Simulation summary

1. PbSe2Te2Zn3 (Pm), on the lattice of HgZn3Se2Te2: HSE06 calculated direct band gap 1.619 eV
2. Si3Sn (P-4m2): PBE0 calculated direct band gap 1.799 eV
3. B2CS (R3m): PBEsol calculated direct band gap 2.781 eV
4. HgK2O2 (I4/mmm), +1% uniaxial strain along [110]: GW (G0W0@PBE) calculated direct band gap 4.208 eV
5. zinc-blende BP, -3% biaxial strain in the (111) plane: GW (G0W0@PBE) calculated direct band gap 3.765 eV [measured: BP (F-43m): smallest direct gap 4.25 eV (film, photo- and electroreflectance)]
6. Ge3Si3N8 (P-6), at 15 GPa: HSE06@PBE calculated direct band gap 5.192 eV
7. HfO8Sn3 (Cmmm): HSE06@PBE calculated direct band gap 3.707 eV
8. YSc2N3 (C2/m), +0.5% biaxial strain in the (100) plane: PBE (remark: doubtful: the gap is so narrow that the bands may be crossed or inverted) calculated direct band gap 0.547 eV
9. O5Ta2 (Pmmn): HSE06@PBE calculated direct band gap 4.558 eV [measured: O5Ta2 (Amm2): band gap 4.0 eV (powder, diffuse reflectance)]
10. ScBi2AlO6 (Imm2): r2SCAN calculated direct band gap 2.458 eV
11. fluorite CdF2 (Fm-3m): GW (G0W0@PBE) calculated direct band gap 6.406 eV [measured: smallest direct gap 8.7 eV]
12. cubic Rb2S: GW (G0W0@LDA) calculated direct band gap 4.031 eV
13. inverse spinel Ga2MgO4 (Imma), +2.25% uniaxial strain along [001]: GLLB-SC calculated direct band gap 4.945 eV
14. Pb7Se6Te (C2/m): r2SCAN calculated direct band gap 0.607 eV
15. ClI5Rb2Sn (I4mm), at 2 GPa: HSE06 calculated direct band gap 0.691 eV
16. Pb2SnI6 (P-3m1), +3% biaxial strain in the (0001) plane, other dimensions held: HSE06@PBE calculated direct band gap 2.617 eV
17. Al4AsP3 (Pm): HSE06@PBE calculated direct band gap 2.549 eV
18. CaClH, sheet: PBE0@PBE calculated direct band gap 5.921 eV
19. In4SSe3 (P3m1), +1% uniaxial strain along [1-100]: PBE+D3(BJ) calculated direct band gap 0.332 eV
20. AgLiNb2O6 (R32), +1% uniaxial strain along [0001]: HSE06@PBE calculated direct band gap 3.343 eV
21. OPb, sheet: HSE06 calculated direct band gap 3.367 eV
22. Föppl-structure LiO, -0.5% uniaxial strain along [11-20]: GW (G0W0@PBE) calculated direct band gap 5.321 eV [measured: unstrained LiO (P63/mmc): optical gap 3.0 eV (powder, 295 K, UV/Vis diffuse reflectance)]
23. S3SeTeZn5 (Imm2): r2SCAN calculated direct band gap 1.682 eV
24. half-Heusler PtSbSc: GW (G0W0@PBE) calculated direct band gap 0.725 eV